Simulation summary

Formula	Space group	Case	Theory	Remark	Result	expt.
F5KMnRb	Pmmm, orthorhombic	-	HSE06	-	largest single-site spin moment (m_max) 3.767 μB	-
CoO6WY2	R-3, rhombohedral	at the lattice parameters of Y2CoCrO6	HSE06	-	largest single-site spin moment (m_max) 1.948 μB	-
Li2PbMnCl6	P-1	spins 120° spiral	HSE06	-	largest single-site spin moment (m_max) 4.549 μB; E − E(FM start) -0.320 meV per Mn atom	-
MgO3V	Cmcm, orthorhombic	-	HSE06	-	largest single-site spin moment (m_max) 1.023 μB	-
CoCs2O6Rb	Fm-3m, cubic	-	r2SCAN	-	largest single-site spin moment (m_max) 1.603 μB	-
wolframite NiO4W	-	-	HSE06	-	largest single-site spin moment (m_max) 1.730 μB	ordered moment 2.25 μB (single crystal, for Ni, single-crystal neutron diffraction)
RuInF6	R-3m	-	optB88-vdW	not the ground state	largest single-site spin moment (m_max) 2.003 μB	-
NbS6VZr	P3m1, trigonal	-	HSE06	-	largest single-site spin moment (m_max) 1.237 μB	-